Computed values

Fe2Co [I4/mmm], (110) surface, 4.0 Å film / DFT-PBEsol / surface energy: 2.72 J/m2
LiBaSr3B3N6 [R-3m] / DFT-HSE06 / hole mass (harmonic mean over directions): 0.759 m_e
HfZrMoN3 [P-6m2], Ta substituting for Zr (site 1 of 2), 1 in 8 / DFT (LDA) / density of states within about 0.4 eV of the Fermi level: 0.523 states/eV per atom
UB2O6 (uranyl metaborate), Zn atom occupying a B lattice site in a sheet, 1 of 6 replaced / DFT-r2SCAN / net spin moment of the cell: 1 μB / largest spin moment on one atom: 0.312 μB
yttrium indium aluminum nitride (Y2In3Al3N8) [P-4], neutral In monovacancy (site 1 of 2), 32 atoms per supercell / PBEsol+SOC / net spin moment of the cell: 1 μB / largest spin moment on one atom: 0.311 μB / largest orbital moment on one atom, in size: 0.001 μB
Zn4SnGeO8 [C2/m], neutral O monovacancy (next to 1 Ge and 3 Zn), pure-element reservoirs, 28-atom supercell / DFT-r2SCAN / formation energy: 4.50 eV
La2Rh3Zn intermetallic [P6_3/mmc], (10-10) surface plane, 14.5-Å-thick slab / r2SCAN+SOC (remark: doubtful: it includes the strain energy of another functional's geometry) / surface energy: 1.32 J/m2
CaLa2Ag5Au intermetallic [Amm2] / DFT-HSE06 / volume: 24.9 Å³/atom
Ag4SbSe4 [C2/m], (110) surface plane, 7.4-Å-thick slab / rMS-RPBEl (remark: doubtful: it includes the strain energy of another functional's geometry) / surface energy: 0.10 J/m2
Ti2Ta2Ge3Si5 [C2], In substituting for Si (next to 4 Ge, 5 Si, 3 Ta and 2 Ti), 1 in 10 / r2SCAN+rVV10 (remark: doubtful: it includes the strain energy of another functional's geometry) / substitution energy: 1.11 eV
Sr6AsP2At3 [C2/m] / DFT-r2SCAN / formation energy: -1.69 eV/atom
barium bismuth niobium oxide (Ba2BiNbO6) [R-3] / DD-RSH-CAM / calculated widest gap near the Fermi level: 3.823 eV / calculated gap between filled and empty levels: 3.823 eV; vs expt.: Ba2BiNbO6 (double perovskite, R-3): band gap 2.8 eV (film, 300 K, UV-vis-NIR absorption)
strontium calcium copper oxide (SrCa2Cu3O6) [C2/m] / SevenNet-0 (machine-learned potential) / transverse speed of sound in a polycrystal: 3.420 km/s / elastic Debye temperature: 487.9 K
barium strontium oxide (BaSr4O5) [C2/m], (010) surface plane, 7.3-Å-thick slab / DFT (LDA) / ionization energy: 2.69 eV
In5P2AsSb2 [Imm2], (100) surface plane, 8.7-Å-thick slab / SG4 / electron affinity: 3.78 eV
La2Y2Al3Ga intermetallic [P-4m2] / PET-OMAD-S (machine-learned potential) / shear modulus (Hill average): 22.49 GPa / Young's modulus (Hill average): 59.76 GPa / highest zone-centre vibration of the computed cell: 239.4 cm⁻¹ / energy of mixing from LaYAl2 and LaYGa2 in the Fm-3m structure: 3.605 meV/atom / Poisson's ratio (Hill average): 0.329 / longitudinal speed of sound in a polycrystal: 4.114 km/s
wolframite-type indium vanadate, Li atom occupying a vanadium lattice site, 1 of 4 replaced / DFT-HSE06 (remark: doubtful) / calculated widest gap near the Fermi level: 1.019 eV
barium strontium niobium oxide (Ba2SrNb2O8) [R-3m] / SevenNet-l3i5+D3(BJ) (machine-learned potential) / volume: 17.2 Å³/atom
Rh2Pt [I4/mmm], (100) surface, 4.1 Å film / WC / density of states within about 0.2 eV of the Fermi level: 2.107 states/eV per atom
CrIr2Rh [Ama2], (010) surface, 9.3 Å film / MS-B86bl / net magnetic moment: 0.42 μB/atom
Ta2NbVW2Mo2 [Cmcm] / DFT-r2SCAN / density: 13.63 g/cm³ / mean distance to the nearest neighbour: 2.746 Å / lattice constant a: 6.380 Å / lattice constant b: 12.76 Å / lattice constant c: 6.377 Å / mean distance from Nb to its 8 nearest neighbours: 2.750 Å
TiTa2NbMo4 intermetallic [R-3m] / DFT-PBEsol / calculated band gap: 0.00 eV
rubidium palladium hydride (Rb2PdH4) [P4_2/mnm], (100) surface plane, 14.5-Å-thick slab / DFT-HSE06 / ionization energy: 5.18 eV
Ba2In2O5 (barium indate) [C2/m], (001) surface plane, 17.8-Å-thick slab / DFT-HSE06 / electron affinity: 3.21 eV